HfIr₃Te₂ (hafnium iridium telluride) (space group P3̄m1, #164) | r²SCAN+D4 | V/N 20 Å³ per atom
GeSe (space group Pnnm, #58) | r²SCAN+rVV10 | V/N 24 Å³ per atom; vs experiment: GeSe (Pnma): volume 22.91 Å³/atom (diffraction)
Ra3Ba3IrAu (space group R3) | DFT (r2SCAN) | V/N 55 Å³ per atom
Cr3Os7C2 (space group P-6m2) | DFT (r2SCAN) | V/N 12 Å³ per atom